[hybrid DFT (HSE06)] HfAsSe [Immm, No. 71]: atomic volume = 20.1 Å3/atom
[DFT (r2SCAN)] YGaN2 [Pmma, No. 51]: atomic volume = 14.1 Å3/atom
[r²SCAN+U] CsGdCoO3 [Cmcm, No. 63]: atomic volume = 18.6 Å3/atom
[DFT (r2SCAN)] mercury polonide [Fm-3m, No. 225]: atomic volume = 30.6 Å3/atom [experiment: volume 30.52 Å³/atom (diffraction)]